{"formula": "orthorhombic ordered In0.5Ga0.5P0.75Sb0.25", "sg": "Amm2, No. 38", "xc": "r2SCAN meta-GGA", "a-axis lattice constant [angstrom]": 4.102, "lattice parameter b [angstrom]": 8.285, "lattice parameter c [angstrom]": 11.78, "volumetric mass density [g/cm³]": 4.843, "⟨dNN⟩ [angstrom]": 2.473}
{"formula": "rhombohedral hafnium zirconium nitride (Hf2ZrN2)", "sg": "R3m, No. 160", "xc": "r2SCAN meta-GGA", "a-axis lattice constant [angstrom]": 3.214, "lattice parameter c [angstrom]": 23.75, "volumetric mass density [g/cm³]": 11.16, "⟨dNN⟩ [angstrom]": 2.242}
{"formula": "tetragonal AgIn3Sb2Te2", "sg": "P-4m2, No. 115", "case": "+2% equibiaxial strain in (001)", "xc": "r2SCAN meta-GGA", "a-axis lattice constant [angstrom]": 4.701, "lattice parameter c [angstrom]": 12.75, "volumetric mass density [g/cm³]": 5.608, "⟨dNN⟩ [angstrom]": 2.828, "min. In–1NN distance [angstrom]": 2.843, "largest In–ligand distance in the first coordination shell [angstrom]": 2.866}
{"formula": "Sb2Se2Te", "sg": "R3m", "experiment": "a = 4.112, c = 29.495 Å (diffraction)", "xc": "r²SCAN+D3(BJ)", "a-axis lattice constant [angstrom]": 4.113, "lattice parameter c [angstrom]": 29.53, "volumetric mass density [g/cm³]": 6.092, "⟨dNN⟩ [angstrom]": 2.903, "min. Se–1NN distance [angstrom]": 2.811, "largest Se–ligand distance in the first coordination shell [angstrom]": 3.014}
{"formula": "monoclinic NaICl2", "sg": "C2/c, No. 15", "xc": "HSE06 hybrid DFT", "a-axis lattice constant [angstrom]": 15.12, "lattice parameter b [angstrom]": 4.311, "lattice parameter c [angstrom]": 8.158, "volumetric mass density [g/cm³]": 2.856, "⟨dNN⟩ [angstrom]": 2.615, "β (conventional cell) [°]": 105.1}
{"formula": "tetragonal calcium magnesium hydride (CaMg2H6)", "sg": "P4/mmm, No. 123", "case": "+2.4% equibiaxial strain in (110)", "xc": "r2SCAN meta-GGA", "a-axis lattice constant [angstrom]": 3.706, "lattice parameter c [angstrom]": 7.974, "volumetric mass density [g/cm³]": 1.437, "⟨dNN⟩ [angstrom]": 1.983, "min. H–1NN distance [angstrom]": 1.843, "largest H–ligand distance in the first coordination shell [angstrom]": 2.144}
{"formula": "delafossite PdCoO2", "sg": "R-3m", "case": "+0.5% uniaxial strain along [0001]", "experiment": "unstrained PdCoO2 (3R delafossite, R-3m): a = 2.83, c = 17.73 Å (300 K)", "xc": "r2SCAN meta-GGA", "a-axis lattice constant [angstrom]": 2.821, "lattice parameter c [angstrom]": 17.84, "volumetric mass density [g/cm³]": 7.992, "⟨dNN⟩ [angstrom]": 1.922, "min. Pd–1NN distance [angstrom]": 2.008, "largest Pd–ligand distance in the first coordination shell [angstrom]": 2.008}
{"formula": "α-strontium metasilicate", "case": "-0.8% equibiaxial strain in (100)", "experiment": "SrSiO3 (C2/c): a = 12.305, b = 7.129, c = 10.861 Å (single crystal, single-crystal diffraction, on the paper's own axes); unstrained SrSiO3 (monoclinic, C2/c): density = 3.65 g/cm³", "xc": "HSE06 hybrid DFT", "a-axis lattice constant [angstrom]": 12.43, "lattice parameter b [angstrom]": 7.111, "lattice parameter c [angstrom]": 10.81, "volumetric mass density [g/cm³]": 3.667, "⟨dNN⟩ [angstrom]": 1.777, "min. O–1NN distance [angstrom]": 1.587}